First-principles data

In the lab, SnS2 (berndtite, P-3m1) shows a density of 4.5 g/cm³ (synthetic). With r2SCAN meta-GGA, we obtain for SnS2 (space group I-42d) a length of lattice vector a of 5.897 Å, a c lattice constant of 9.930 Å, a mass per unit volume of 3.517 g/cm^3 and an average nearest-neighbor distance ⟨d_NN⟩ of 2.409 Å.
With DFT (PBE), we obtain for Ba2ZrS4 (space group I4/mmm) a ΔH_f of -1.91 eV per atom.
With rev-vdW-DF2, we obtain for tetragonal CdSnSe2 (space group P4mm, #99) a mass per unit volume of 5.948 g/cm^3, an average nearest-neighbor distance ⟨d_NN⟩ of 2.772 Å, a length of lattice vector a of 5.249 Å, a c lattice constant of 3.942 Å and an average of the 4 shortest interatomic distances from the Se site of 2.835 Å.
When unstrained Ba2ZrTiO6 (alloy, Pm-3m) is measured, the band gap is 3.3 eV (diffuse reflectance). With DFT-LDA, we obtain for orthorhombic Ba2ZrTiO6 (space group Amm2, #38) ([100] axis strained uniaxially by -0.5%) a calculated electronic band gap of 2.74 eV.
With DFT (PBE), we obtain for hexagonal Cr4AlC3 (space group P63/mmc, #194) a ΔH_f of -0.03 eV per atom.
Calculations on monoclinic TaNbN2 (space group C2, #5) ([100] axis strained uniaxially by -3.6%) with WC (remark: doubtful: the gap is so narrow that the bands may be inverted) yield a harmonic mean of the directional hole effective masses of 0.741 m_e.
Calculations on MgFeO3 (space group R-3) with PET-OMat-S (machine-learned potential) yield an atomic volume of 10.4 Å^3/atom.
Calculations on hexagonal TiHfGe2 (space group P-6m2, #187) with DFT (PBEsol) (remark: without LO-TO splitting) yield an ω_max(Γ) of 310 cm^-1.